r2SCAN run on Na3TcO4 in Pmn2_1, no. 31 finished: heat of formation = -1.75 eV per atom
r²SCAN+U run on FeSbO4 in I41md finished: largest local moment = 4.00 μ_B, saturation magnetization = 0.00 T, E(lowest non-FM order) − E(FM) = -102 meV per magnetic atom
AFQMC on the volume (with the RPA's size correction and r²SCAN's curve) run on theta-Al2O3 in C2/m, no. 12 finished: AFQMC atomic volume = 9.44 Å³/atom, auxiliary-field QMC bulk modulus B = 201 GPa; vs experimental value: volume = 9.37 Å³/atom (diffraction); Al2O3 (corundum, R-3c): bulk modulus = 253 GPa (isothermal, ruby, powder XRD)
r2SCAN run on NiPdGe2 in Pmc21 finished: heat of formation = -0.33 eV per atom
PBE run on MgMoO4·H2O in P-1, no. 2 finished: heat of formation = -1.90 eV per atom
HSE06 run on HfTiO4 in P2/c, no. 13 finished: cell volume per atom = 11.0 Å³/atom
BEEF-vdW run on SrThO3 in R3c, no. 161, compare: mixture finished: DFT formation energy E_form (BEEF-vdW) = -3.434 eV per atom, standard deviation σ_BEEF of the formation energy E_f = 0.335 eV per atom, ensemble error estimate for the energy with respect to the mixture of competing phases = 43 meV per atom, ensemble probability of stability against decomposition into its competing phases = 14 %
r2SCAN run on BaCu2Si2 in I4/mmm, no. 139 finished: heat of formation = -0.26 eV per atom
r2SCAN run on NaFe(CN2)2 in Pnnm, no. 58 finished: ρ_calc = 2.87 g/cm3, formation energy ΔE_cp relative to the most competing phases = 48 meV per atom, E_coh per atom = 5.19 eV per atom
r²SCAN+rVV10 run on LiBaBi in Pnma, no. 62 finished: computed E_g = 0.77 eV
r2SCAN run on Ac2CuGa in Fm-3m, no. 225 finished: net magnetization = 0.00 μB/atom
r2SCAN run on BAsO3 in P1, no. 1 finished: ρ_calc = 1.91 g/cm3, formation energy ΔE_cp relative to the most competing phases = 32 meV per atom
r2SCAN run on MnNi2Zn in Fm-3m, no. 225 finished: ρ_calc = 8.30 g/cm3, E_coh per atom = 3.78 eV per atom, density of states at the Fermi energy = 0.253 per eV per atom
r²SCAN+rVV10 run on RbTlBr3 in C2/m, no. 12 finished: heat of formation = -1.17 eV per atom
r2SCAN run on ZnPdF6 in R-3, no. 148 finished: net magnetization = 0.00 μB/atom
HSE06 run on NiPdF6 in R-3, no. 148 finished: computed minimum vertical gap between the valence and conduction bands = 3.21 eV
r²SCAN+U run on Li4Co5O10 in R-3m, no. 166 finished: ρ_calc = 5.06 g/cm3, formation energy ΔE_cp relative to the most competing phases = 40 meV per atom
r²SCAN+U run on K2CoGeO4 in I-4, no. 82 finished: cell volume per atom = 15.1 Å³/atom
r2SCAN run on YFe2AsN in Cmcm, no. 63 finished: largest local moment = 2.39 μ_B, saturation magnetization = 0.00 T, unsigned degree of spin polarisation at E_F = 0.0 %, E(lowest non-FM order) − E(FM) = -127 meV per magnetic atom
r2SCAN run on NaCuC2 in P4/mmm finished: ρ_calc = 2.69 g/cm3, formation energy ΔE_cp relative to the most competing phases = 282 meV per atom, E_coh per atom = 4.77 eV per atom
r2SCAN run on Ba2Be3O5 in P-421m finished: net magnetization = 0.00 μB/atom
HSE06 run on Ba2YRuO6 in Fm-3m, no. 225 finished: cell volume per atom = 14.4 Å³/atom; vs experimental value: volume = 14.50 Å³/atom (diffraction)
r2SCAN run on KAu4In4 in I4/m, no. 87 finished: heat of formation = -0.31 eV per atom
r²SCAN+D4 run on (PH4)(HF2) in Cmme, no. 67 finished: heat of formation = -0.85 eV per atom
r²SCAN+rVV10 run on Fe2(OH)3Br in Pm, no. 6 finished: net magnetization = 0.00 μB/atom
HSE06 run on La2Mg3N4 in P-3m1 finished: computed E_g = 1.95 eV
r²SCAN+rVV10 run on rocksalt YSe in Fm-3m, no. 225 finished: ρ_calc = 5.90 g/cm3, E_coh per atom = 5.56 eV per atom, density of states at the Fermi energy = 0.49 per eV per atom
PBE run on CaBe6 in Pm-3m, no. 221 finished: net magnetization = 0.00 μB/atom
r2SCAN run on CdGaF5 in Immm, no. 71 finished: net magnetization = 0.00 μB/atom
r2SCAN run on KWN2 in I-42d finished: net magnetization = 0.00 μB/atom
r2SCAN run on Mg2RuPt in Fm-3m finished: ρ_calc = 9.50 g/cm3, formation energy ΔE_cp relative to the most competing phases = 204 meV per atom, E_coh per atom = 4.20 eV per atom, density of states at the Fermi energy = 0.59 per eV per atom
PBE force theorem, Monte Carlo run on Sr2CrRuO6 in R-3, no. 148, transition: Curie finished: Curie temperature T_C from force-theorem exchange parameters = 618 K